We ran r2SCAN+rVV10 on La3AuGa2 (P4/mmm) (under biaxial strain of -2.25% in the (001) plane) and found that its calculated bandgap energy is 0.00 eV.
We ran r²SCAN on TlAl3P4 (P3m1) and found that its calculated bandgap energy is 1.14 eV.
When Na2CuNbS4 (I-42m) is calculated with WC, the calculated bandgap energy is 0.73 eV.
We ran N12 on In4As3Sb (R3m) (under biaxial strain of -1.5% in the (0001) plane) and found that its calculated bandgap energy is 0.00 eV.
When Mg2Co3Ga (R-3m) (under biaxial strain of +1% in the (0001) plane) is calculated with r2SCAN+rVV10, the calculated bandgap energy is 0.00 eV.
We ran evGW0@r2SCAN on RbLiBr2 (R-3m) and found that its calculated bandgap energy is 7.05 eV.
We ran r²SCAN on TlCoF6 (R-3) (remark: doubtful: the run may have ended in a false, metastable or unconverged electronic or spin state) and found that its calculated bandgap energy is 0.00 eV.
We ran GW (G0W0 from r2SCAN) on Ag2Al2TeSe3 (C2) and found that its calculated bandgap energy is 2.36 eV.
We ran evGW0@r2SCAN on GaBP2 (P-4m2) (pressure: 2 GPa) and found that its calculated bandgap energy is 1.38 eV.
When K5AgO2S (P4/mmm) (lattice parameters set to K5AuO2S values) is calculated with HSE, the calculated bandgap energy is 2.91 eV.
We ran r²SCAN on HgZn4Se2Te3 (R3m) and found that its calculated bandgap energy is 0.65 eV.
We ran HSEsol on CrB-type ScSi (pressure: 7.5 GPa) and found that its calculated bandgap energy is 0.00 eV. Experiment gives ScSi (Cmcm) at ambient pressure a band gap of 0 eV (metallic, no gap).
When Pt5AlSi (P4/mmm) is calculated with LDA, the calculated bandgap energy is 0.00 eV.
We ran HSE on Rb2PdAsP (P21/m) and found that its calculated bandgap energy is 1.70 eV.
When V2O (P-3m1) (on the lattice of Ti2O) is calculated with GGA-PBEsol, the calculated bandgap energy is 0.00 eV.
We ran HISS on SnGeSi6 (Cm) and found that its calculated bandgap energy is 1.01 eV.
When Mg2SnPbS2Se2 (Cm) is calculated with WC, the calculated bandgap energy is 0.96 eV.
We ran HSE on Mg7HgO8 (R-3m) and found that its calculated bandgap energy is 2.67 eV.
When CaAg2GaS4 (I-42m) is calculated with HSE, the calculated bandgap energy is 0.00 eV.
When Ti3WZn2 (P4/mmm) is calculated with HSE12s, the calculated bandgap energy is 0.00 eV.
We ran r²SCAN on AgAlSe2 (P-4m2) and found that its calculated bandgap energy is 1.30 eV. In the lab, AgAlSe2 (I-42d) shows a band gap of 2.55 eV.
We ran vdW-DF on La2Cu2GeGa (P-6m2) and found that its calculated bandgap energy is 0.00 eV.
When KAlSi (P63/mmc) is calculated with HSE, the calculated bandgap energy is 0.91 eV.
When Be2Zn3Se4Te (R3m) (under biaxial strain of -2% in the (11-20) plane) is calculated with HSE, the calculated bandgap energy is 2.56 eV.